At the HSE06@PBE level, monoclinic MoWO4 (Cm) (under an applied pressure of 4 GPa) shows a calculated energy band gap of 1.60 eV.
According to PET-MAD-S 1.6 (machine-learned potential), monoclinic Si2GeP4 (P21/m) has a lowest zone-centre optic mode frequency (negative when imaginary) of -107.0 1/cm.
At the MACE-MPA-0 (machine-learned potential) level, monoclinic SnPbBa2O6 (C2/m) shows a shear modulus (VRH average) of 45.47 GPa and a VRH-averaged elastic modulus E of 120.8 GPa.
At the MACE-MPA-0 (machine-learned potential) level, cubic AlMn3Co4 (Im-3m) shows a shear modulus (VRH average) of 105.6 GPa, a VRH-averaged elastic modulus E of 266.1 GPa, a C11 of 272.6 GPa, a C12 of 140.7 GPa and a C44 of 144.7 GPa.
At the DFT (LDA) level, monoclinic SiO2 (C2) shows a volume per atom of 16.5 Å^3/atom. In the lab, SiO2 (P3221) shows a volume of 12.55 Å³/atom (diffraction).
At the PET-OMAD-S (machine-learned potential) level, orthorhombic W6Ti (Fmmm) (under biaxial strain of -1.2% in the (001) plane) shows a strain energy of 5.972 meV per atom and a mean in-plane stress σ_∥ (positive = tensile) of -5.187 GPa.
At the hybrid DFT (HSE06) level, BiMnO3 (C2/m) shows a largest on-site spin moment of 3.105 Bohr magnetons. In experiments on BiMnO3 (monoclinic perovskite, C2), the ordered moment is 3.2 μB (for Mn, 20 K, neutron powder diffraction).
At the rigid-ion Morse (force field) level, monoclinic Ti3SrBa2O9 (Cm) (+1% biaxial strain in (001), no Poisson relaxation) (remark: doubtful) shows a strain energy of 3.164 meV per atom and a mean in-plane stress σ_∥ (positive = tensile) of 3.935 GPa.
According to DFT (PBEsol), alpha-PbO2-type ZnF2 (remark: doubtful) has a hole effective mass m_h* harmonically averaged over directions of 3.352 m_0.
According to PET-MAD-S 1.6 (machine-learned potential), SnSiGe2 (P-4m2) (-1% biaxial strain in the (001) plane) has a strain energy of 1.547 meV per atom and a mean in-plane stress σ_∥ (positive = tensile) of -1.029 GPa.
According to PBE+D3(BJ), rhombohedral AlGa2InO6 (R3) (uniaxial strain ∥ [1-100]: -2.25%) (remark: doubtful) has a hole effective mass m_h* harmonically averaged over directions of 1.408 m_0.
According to DFT (PBEsol), tetragonal TiZr2O6 (I4/mmm) has a volume per atom of 10.3 Å^3/atom.